First-principles data

When trigonal AlBNSb in P3m1, #156 is calculated with DFT-r2SCAN, the atomic volume is 15 Å^3/atom.
When tetragonal Ba$_{3}$Sn$_{2}$ in P4$_{3}$2$_{1}$2, #96 is calculated with DFT-PBEsol, the atomic volume is 38 Å^3/atom.
We ran DFT-PBEsol on trigonal CdHgS$_{2}$ in P3m1, #156 (-1% uniaxial strain along [0001]) and found that its atomic volume is 25 Å^3/atom.
We ran DFT-PBEsol on tetragonal CdCuO$_{2}$ in P$\bar{4}$m2, #115 and found that its atomic volume is 12 Å^3/atom.
We ran PET-OMat-S+D3(BJ) (machine-learned potential) on trigonal Mg$_{8}$S$_{4}$Se$_{3}$Te in P3m1, #156 and found that its atomic volume is 25 Å^3/atom.
When NbWAl6 in P4/mmm (at 12 GPa) is calculated with rev-vdW-DF2, the atomic volume is 14 Å^3/atom.
When hexagonal Li$_{2}$HfMoO$_{4}$ in P$\bar{6}$m2, #187 is calculated with DFT-PBEsol, the atomic volume is 10 Å^3/atom.
In the lab, TiO2 (I41/amd) shows a volume of 12.01 Å³/atom (diffraction). We ran GFN1-xTB (tight binding) on anatase (titanium dioxide) and found that its atomic volume is 10 Å^3/atom.